Calculated properties

Compound, Space group, Case, Functional, Result, experiment
CaRh₂Ge₂, No. 129, "neutral rhodium vacancy defect (4-fold site), 30-atom supercell, elemental reference states", PET-OMat-S (machine-learned potential), formation energy 1.8 eV, -
(100)-oriented high-pressure UO₃ surface, -, 5.2 Å slab, HISS, calculated direct band gap 5.057 eV, bulk UO3 (P21): band gap 2.17 eV (experimental value quoted from Idriss)
NbPt₃S₈, No. 164, -, rVV10, mean density of states in a window of roughly ±0.4 eV centred on E_F 0.352 states/eV per atom; modulus of rigidity (Hill average) 22.96 GPa; isotropic Young's modulus in the Voigt–Reuss–Hill (VRH) scheme 59.26 GPa; elastic tensor component C11 135.3 GPa; elastic tensor component C12 59.36 GPa; elastic tensor component C13 26.54 GPa, -
KNaTc₂Cl₁₂, No. 166, -, PBEsol+DMFT, maximum long-time d-shell magnetic moment in the paramagnetic phase 1.765 Bohr magnetons; largest instantaneous d-shell magnetic moment 2.340 Bohr magnetons; quasi-particle mass in units of the bare band mass 2.677, -
In₄PAs₃, No. 166, -, DFT (r2SCAN), mean density of states in a window of roughly ±0.2 eV centred on E_F 0.531 states/eV per atom, -
ScTi₃, No. 59, "neutral scandium-on-titanium antisite defect (site 1 of 2), supercell of 32 atoms", r²SCAN+D3(BJ)-ATM, mean density of states in a window of roughly ±0.4 eV centred on E_F 1.124 states/eV per atom, -
Pd₂AuTe₆, No. 162, "neutral palladium-on-tellurium antisite defect, 27-atom supercell, elemental reference states", DFT-PBEsol, formation energy 0.4 eV, -
Sc₂Hf₃NbN₆, No. 12, "phosphorus incorporated on the nitrogen sublattice (site 1 of 2), substituted fraction x = 1/18", MACE-MPA-0 (machine-learned potential), energy of substitution 2.6 eV, -